Calculated properties

[optB88-vdW] Sn5C4Si [Cm]: density of states within about 0.2 eV of the Fermi energy = 0.134 states/eV per atom
[HSEsol] Sb3Te4 [P63/m]: calculated band gap Eg = 0.00 eV
[DFT (PBEsol)] UBiTe [P4/nmm, tetragonal], +3% (001) biaxial strain: atomic volume = 29.3 A^3/atom
[r2SCAN meta-GGA] Cu4SiGeTe6 [Cm, monoclinic], -1.6% (100) biaxial strain: atomic volume = 25.9 A^3/atom
[r2SCAN meta-GGA] Al2Cr2C3 [C2/m, monoclinic]: density of states within about 0.2 eV of the Fermi energy = 0.486 states/eV per atom
[DFT (PBEsol)] GdFeGe2 [Cmcm, orthorhombic]: formation energy per atom = -0.56 eV/atom
[HSE06 hybrid DFT] Cd3MnTe4 [R3m], spins alternating (10-10) planes: calculated band gap Eg = 1.82 eV
[r2SCAN meta-GGA] K5AuP2 [R-3m, rhombohedral]: formation energy per atom = -0.49 eV/atom
[r2SCAN meta-GGA] Sc6Cu4AlIn [Pmmm]: crystal density = 5.021 g cm⁻³, mean nearest-neighbour distance = 2.831 Å
[DFT (PBEsol)] Ti4SnC2Se [P-6m2, hexagonal], at 5 GPa: density of states within about 0.2 eV of the Fermi energy = 0.416 states/eV per atom
[MACE-MPA-0 (machine-learned potential)] AgCuPS4 [I-4, tetragonal]: bulk elastic modulus = 29 GPa
[HSE06 hybrid DFT] NiAs-type titanium monoantimonide [P6_3/mmc, hexagonal]: calculated band gap Eg = 0.00 eV
[DFT (PBEsol)] Mg2CdHg3O6 [C2/m, monoclinic]: calculated band gap Eg = 1.39 eV
[PET-OMAD-S+D3(BJ) (machine-learned potential)] RbHg2InTe4 [I222, orthorhombic] (remark: doubtful: it relaxed to a cell whose proportions differ from the given one's by over 8%; without LO-TO splitting): ω_max(Γ) = 194 cm-1
[r2SCAN meta-GGA] SrPtO3 [P6_3/mmc, hexagonal]: effective mass of electrons = 0.89 m0
[OFR2] Pb (metallic lead) [Pm-3n, cubic] (remark: doubtful: the k-mesh, or the interpolation on it, may be too coarse): density of states within about 0.2 eV of the Fermi energy = 0.639 states/eV per atom
[rMS-RPBEl] YPd2Zn [P6_3/mmc, hexagonal]: density of states within about 0.2 eV of the Fermi energy = 0.452 states/eV per atom, relative energy E_rel (reference: Pmma structure) = -115.5 meV/atom
[GW (G0W0 from HSE06)] LiLa2AuO2Se2 [P-4m2]: calculated lowest direct band-gap energy E_dir = 2.572 eV
[MGGAC] MgCd4S2Se3 [R3m, rhombohedral]: mh* (harmonic average over directions) = 0.451 m0
[r2SCAN+rVV10] C5FeO5 [C2/c, monoclinic], +1% (001) biaxial strain: atomic volume = 14.9 A^3/atom; vs observed: unstrained C5FeO5 (C2/c): volume 16.01 Å³/atom (diffraction)
[HSE06 hybrid DFT] Sc3Ag3VSe8 [R-3m, rhombohedral] (remark: doubtful): formation energy per atom = -1.16 eV/atom
[DFT (PBEsol)] Co4Ni3 [Cm]: net spin moment = 1.20 μB per atom
[DFT (PBEsol)] LuNiPd3In [R3m, rhombohedral]: lowest ω_opt(Γ) (< 0 if imaginary) = -42.29 cm-1
[r2SCAN meta-GGA] LiIn3Sb2Te2 [P-4m2]: formation energy per atom = -0.51 eV/atom